Computed values

LiOsP2O6 (space group R3m, #160) was studied in HSE, where its largest spin moment on one atom equals 2.101 μB.
Within BLYP, MnRhAgSn (space group F-43m) is found to have a density of states within about 0.2 eV of the Fermi level of 0.605 states/eV per atom, a mean Fermi velocity of 5.131 10⁵ m/s, a spin polarisation near the Fermi level of -17.58 % and a largest spin moment on one atom of 3.795 μB.
Within HSE12, HfNiAgAl (space group F-43m, #216) is found to have a lowest optical phonon at the zone centre (negative if imaginary) of 130.2 cm⁻¹.
Within DD-RSH-CAM, C6H6I2N2O (space group P-1, #2) is found to have a calculated band gap of 4.1 eV.
Within GGA-PBEsol, BaSrTi2O6 (space group P4mm, #99) (biaxial ε∥ = +1.6%, (001) plane) is found to have a lowest optical phonon at the zone centre (negative if imaginary) of -199.3 cm⁻¹, a mean electronic relative permittivity of 6.538 and a long-wavelength refractive index (mean over directions) of 2.557. In the lab, Ba0.5Sr0.5TiO3 (alloy, Pm-3m) shows an electronic permittivity of 5.72 (298 K, square of refractive index, film deposited at 40% OMR, refractive index squared) and a refractive index of 1.97 (film, at 800 nm).
Within rev-vdW-DF2, A15 V3Si is found to have a volume of 13 Å³ per atom. When it is measured, the volume is 13.15 Å³/atom (diffraction).
Sc4Ru (space group I4/m, #87) was studied in GGA-PBEsol, where its formation energy equals -0.3 eV per atom.
HfPdNiAl (space group P-3m1, #164) was studied in GGA-PBEsol, where its volume equals 15 Å³ per atom.
In5GaSb6 (space group P3m1, #156) was studied in GGA-PBEsol, where its volume equals 33 Å³ per atom.
Within OFR2, In4GaAs5 (space group I-4, #82) (remark: doubtful: it includes the strain energy of another functional's geometry) is found to have a formation energy of -0.3 eV per atom.
C6H8N3O5Re (space group P-1, #2) was studied in r2SCAN+D3(BJ), where its formation energy equals -0.6 eV per atom.
Within GGA-PBEsol, orthorhombic NaTaO3 (space group Pnma, #62) is found to have a volume of 12 Å³ per atom. In experiments on it, the volume is 12.54 Å³/atom (diffraction).